Simulation summary

compound & symmetry & case & theory & remark & result & expt. \\
\hline
SnSi$_4$C$_5$ & #119 & - & r2SCAN0 & - & calculated smallest direct gap 3.014 eV & - \\
Ba$_2$Lu$_2$O$_5$ & #123 & - & LC-ωPBE+SOC & - & calculated smallest direct gap 8.627 eV & - \\
BSF & #11 & - & evGW@r2SCAN & - & calculated smallest direct gap 6.149 eV & - \\
ZnHgSn2O6 & R3 & - & HSE06 & - & calculated smallest direct gap 2.083 eV & - \\
Li$_7$TaO$_6$ & #146 & -1.5% (11$\bar{2}$0) biaxial strain & LDA & - & calculated smallest direct gap 4.657 eV & - \\
AlBN2 & Pm & +3.6% biaxial strain in the (100) plane & DD-PBE0 & - & calculated smallest direct gap 4.915 eV & - \\
Rb5AuI4 & I4/mmm & on the lattice of Cs5AuI4 & HSE06 & - & calculated smallest direct gap 3.495 eV & - \\
dipotassium ditelluride (KTe) & #55 & -1.6% (001) biaxial strain & PBEsol & - & calculated smallest direct gap 0.962 eV & - \\
AsN$_2$F$_5$ & #71 & - & HSE06+D3(BJ) & - & calculated smallest direct gap 7.169 eV; shear modulus (Hill average) 5.77 GPa; Young's modulus (Hill average) 14.94 GPa; Poisson's ratio (Hill average) 0.295 & - \\
NbRhPb & #216 & - & HSE06 & - & calculated smallest direct gap 1.652 eV & - \\
MgCd$_2$SSe$_2$ & #71 & - & DD-RSH-CAM+SOC & - & calculated smallest direct gap 1.568 eV & - \\
wurtzite-derived Zn$_2$PN$_3$ & - & -1% (010) biaxial strain & HSE06 & - & calculated smallest direct gap 5.033 eV & - \\
Cd$_3$Zn$_2$STe$_4$ & #8 & ε$_{biax}$ = -3.6% in the (010) plane, all other strains zero & HSE06 & - & calculated smallest direct gap 1.884 eV; energy relative to the unstrained cell 28.34 meV/atom; mean in-plane stress, positive in tension -4.436 GPa & - \\
MgGa2GeN4 & I-42m & - & LDA & - & calculated smallest direct gap 2.158 eV & - \\
CdBeZn$_2$S$_4$ & #156 & - & r2SCAN+D3(BJ) & - & calculated smallest direct gap 2.339 eV & - \\
trilithium antimonide (Li$_3$Sb) & #225 & +2% (001) biaxial strain & evGW0@PBEsol & - & calculated smallest direct gap 3.068 eV & Li3Sb (Fm-3m): smallest direct gap = 3.1 eV (film, optical) \\
15R-zinc(II) sulfide & - & - & HSE06 & - & calculated smallest direct gap 3.438 eV & ZnS (zincblende, F-43m): band gap = 3.7 eV (300 K) \\
aluminium niobate (AlNbO$_4$) & #119 & - & HSE06 & - & calculated smallest direct gap 3.208 eV & - \\
AuCu$_2$SbS$_4$ & #121 & +2% strain along the [001] axis, no transverse cell relaxation & HSE06 & doubtful & calculated smallest direct gap 0.525 eV & - \\
Y$_3$GaO$_6$ & #36 & at 8 GPa & HSE06 & - & calculated smallest direct gap 5.813 eV & Y3GaO6 (Cmc21) at ambient pressure: band gap = 5.49 eV (powder, UV-visible absorption) \\
bismuth oxyselenide (Bi$_2$O$_2$Se) & #139 & at 5 GPa & DD-r2SCANH & - & calculated smallest direct gap 2.283 eV & - \\
CdGaSbS & #160 & -0.8% (11$\bar{2}$0) biaxial strain & PBEsol & doubtful: the gap is so narrow that the bands may be crossed or inverted & calculated smallest direct gap 0.062 eV & - \\
CsAgI$_2$ & #129 & - & MS0 & - & calculated smallest direct gap 2.217 eV & - \\
Li$_3$Ta$_2$BiO$_9$ & #164 & - & HSE06 & - & calculated smallest direct gap 3.898 eV & - \\